Simulation summary

## Ni2WO6 (P4_2/mnm, #136)
r²SCAN+U results
maximum local magnetic moment: 1.14 μ_B
spontaneous magnetization: 0.00 T
lowest energy among non-FM spin configurations, referenced to FM: -6 meV per magnetic atom

## MoAgAsS (P3m1), (0001) surface
r²SCAN+rVV10 results
remark: may be polar
surface formation energy: 1.00 J/m²

## SnMo3SiN5 (P-1)
r²SCAN+rVV10 results
crystal density: 7.12 g/cm^3
formation energy with respect to competing phases: 78 meV/atom
crystal binding energy relative to isolated atoms: 5.72 eV atom⁻¹
electronic density of states at the Fermi level N(EF): 0.21 per eV per atom

## NaCrTe2 (P6_3mc, #186)
r²SCAN results
remark: the magnetic order is undecided
total magnetic moment per atom: 0.75 Bohr magnetons per atom
expt.: NaCrTe2 (P-3m1): saturation moment per atom = 0.65 μB (single crystal, in a saturating field, 2 K, SQUID magnetometry)

## Co6B (P6_3/mmc, #194)
r²SCAN results
formation energy from the elements: 0.03 eV atom⁻¹

## Sr2Lu2O5 (P-3m1)
r²SCAN results
total magnetic moment per atom: 0.00 Bohr magnetons per atom

## BiGeRuO7 (P2_1, #4)
r²SCAN+rVV10 results
atomic volume: 13.8 Å³/atom

## TeSO6 (P-1)
r²SCAN+U+rVV10 results
atomic volume: 12.6 Å³/atom

## Mo6Fe5BeB6 (P21/m), double counting: fixed, bands: r2scan, kelvin: 600
r²SCAN+DMFT at 600 K with a fixed double counting, paramagnetic results
band gap of the paramagnetic state from DMFT: 0.0 eV
largest long-time local moment (z component, paramagnetic DMFT): 0.90 μ_B
max. local √⟨m_z²⟩ (DMFT): 1.91 μ_B

## gallium(III) oxide (Ga2O3) (I4/m, #87)
r²SCAN results
atomic volume: 13.9 Å³/atom
expt.: Ga2O3 (C2/m): volume = 10.44 Å³/atom (273 K, diffraction)

## titanium monotelluride (TiTe) (Pnma, #62)
r²SCAN+rVV10 results
crystal density: 6.64 g/cm^3
formation energy with respect to competing phases: 30 meV/atom
crystal binding energy relative to isolated atoms: 4.51 eV atom⁻¹
electronic density of states at the Fermi level N(EF): 0.53 per eV per atom

## NiPd6TlH2 (P4/mmm)
PBEsol results
total magnetic moment per atom: 0.00 Bohr magnetons per atom

## TiNbVIn (P4/mmm, #123)
r²SCAN results
maximum local magnetic moment: 2.22 μ_B
spontaneous magnetization: 0.00 T
absolute value of the spin polarization at EF: 0.00 %
lowest energy among non-FM spin configurations, referenced to FM: -324 meV per magnetic atom

## Ru2Nb2O5 (P2_1/m, #11)
r²SCAN results
crystal density: 6.16 g/cm^3
crystal binding energy relative to isolated atoms: 6.47 eV atom⁻¹
electronic density of states at the Fermi level N(EF): 0.319 per eV per atom

## chromium silicon telluride (CrSiTe3) (R-3, #148)
r²SCAN+rVV10 results
atomic volume: 27.9 Å³/atom

## NiAuO2(NO3) (Pbca, #61)
r²SCAN+rVV10 results
formation energy from the elements: -0.50 eV atom⁻¹